First-principles data

W3Re (No. 223) by DFT (r2SCAN) -> D(E) averaged from about 0.2 eV below to about 0.2 eV above E_F 0.830 states/eV per atom
FeIrNi2 (Pmm2), +1.5% uniaxial strain along [010] by DFT (PBE) -> D(E) averaged from about 0.2 eV below to about 0.2 eV above E_F 1.198 states/eV per atom, degree of spin polarisation around E_F -1.91 %, largest on-site spin moment 2.864 μB, strain-induced change in total energy 1.622 meV/atom, uniaxial stress (tension positive) 2.819 GPa
WGe2 (No. 139) by rSCAN -> D(E) averaged from about 0.2 eV below to about 0.2 eV above E_F 0.221 states/eV per atom, average Fermi velocity 4.729 10⁵ m/s
Sb2RuFeO6 (C2/m) by LDA (VWN) -> D(E) averaged from about 0.2 eV below to about 0.2 eV above E_F 0.765 states/eV per atom, degree of spin polarisation around E_F -30.72 %, largest on-site spin moment 3.054 μB
Sn3ZnO4 (Pm-3m) by PBEsol+D3(BJ) -> D(E) averaged from about 0.2 eV below to about 0.2 eV above E_F 0.241 states/eV per atom
BiSbSeTe2 (Imm2) by revTPSS -> D(E) averaged from about 0.2 eV below to about 0.2 eV above E_F 0.629 states/eV per atom
ScSb2S4I (No. 123) by DFT-LDA -> D(E) averaged from about 0.2 eV below to about 0.2 eV above E_F 0.237 states/eV per atom
LiAu3 (No. 139) by DFT (PBEsol) -> D(E) averaged from about 0.2 eV below to about 0.2 eV above E_F 0.234 states/eV per atom, average Fermi velocity 10.84 10⁵ m/s
tetragonal CsO2 (No. 139), +2% biaxial strain in the (001) plane by AM05 -> D(E) averaged from about 0.2 eV below to about 0.2 eV above E_F 2.326 states/eV per atom, average Fermi velocity 0.905 10⁵ m/s, strain-induced change in total energy 1.539 meV/atom, mean in-plane stress (negative in compression) 0.761 GPa
NbMoN2 (P-3m1), +1.5% shear strain between [1-100] and [0001] by LDA (VWN) -> D(E) averaged from about 0.2 eV below to about 0.2 eV above E_F 0.386 states/eV per atom
TiVO4 (No. 65) by DFT (PBE) -> D(E) averaged from about 0.2 eV below to about 0.2 eV above E_F 0.488 states/eV per atom, degree of spin polarisation around E_F 99.63 %, largest on-site spin moment 0.953 μB
MoReSe4, two-dimensional (2D) nanosheet by DFT (PBE) -> D(E) averaged from about 0.2 eV below to about 0.2 eV above E_F 0.485 states/eV per atom
MnRuCo2Pb2 (No. 164), -0.75% uniaxial strain along [1-100] by revPBE -> D(E) averaged from about 0.2 eV below to about 0.2 eV above E_F 0.548 states/eV per atom, degree of spin polarisation around E_F 18.12 %, largest on-site spin moment 3.368 μB
HfTiSSe3 (P3m1) by vdW-DF2 -> D(E) averaged from about 0.2 eV below to about 0.2 eV above E_F 0.132 states/eV per atom
AuFe (No. 166), on the lattice of NiFe by DFT (PBE) -> D(E) averaged from about 0.2 eV below to about 0.2 eV above E_F 0.816 states/eV per atom, average Fermi velocity 4.129 10⁵ m/s, degree of spin polarisation around E_F -52.55 %, largest on-site spin moment 2.250 μB; vs expt.: AuFe (P4/mmm): ordered moment 2.5 μB (film, for Fe)
Ba2NbTiO6 (No. 123) by DFT (PBEsol) -> D(E) averaged from about 0.2 eV below to about 0.2 eV above E_F 0.203 states/eV per atom, G_H 110.2 GPa, VRH Young's modulus 274.9 GPa, polycrystalline Poisson's ratio ν (Hill average) 0.248, isotropic aggregate V_P 7.104 km s⁻¹, speed of sound (shear waves, polycrystal) 4.113 km s⁻¹
Ba2CaOsO6 (No. 225) by TPSS -> D(E) averaged from about 0.2 eV below to about 0.2 eV above E_F 0.460 states/eV per atom, degree of spin polarisation around E_F 90.76 %, largest on-site spin moment 1.318 μB
PtNiGeSi (Pmc21) by vdW-DF-C09 -> D(E) averaged from about 0.2 eV below to about 0.2 eV above E_F 0.254 states/eV per atom
YLiSi (No. 189), on the lattice of YAgSi by PW91 (remark: doubtful) -> D(E) averaged from about 0.2 eV below to about 0.2 eV above E_F 0.102 states/eV per atom
CrMoN2 (No. 123), on the lattice of CrNbN2 by DFT (PBEsol) -> D(E) averaged from about 0.2 eV below to about 0.2 eV above E_F 0.774 states/eV per atom, average Fermi velocity 3.618 10⁵ m/s, degree of spin polarisation around E_F 6.06 %, largest on-site spin moment 2.412 μB
NbSnSe4, two-dimensional (2D) nanosheet by DFT (PBEsol) -> D(E) averaged from about 0.2 eV below to about 0.2 eV above E_F 0.451 states/eV per atom
Ag3Cu3Bi2 (No. 25), -1.5% biaxial strain in the (001) plane by DFT (PBE) -> D(E) averaged from about 0.2 eV below to about 0.2 eV above E_F 0.401 states/eV per atom, strain-induced change in total energy 1.982 meV/atom, mean in-plane stress (negative in compression) -1.200 GPa
ordered Ta0.5Nb0.5C (No. 25) by optB88-vdW -> D(E) averaged from about 0.2 eV below to about 0.2 eV above E_F 0.833 states/eV per atom
PdRuSi (No. 189), on the lattice of PdNiSi by DFT (PBEsol) -> D(E) averaged from about 0.2 eV below to about 0.2 eV above E_F 0.891 states/eV per atom, degree of spin polarisation around E_F -2.54 %, largest on-site spin moment 0.057 μB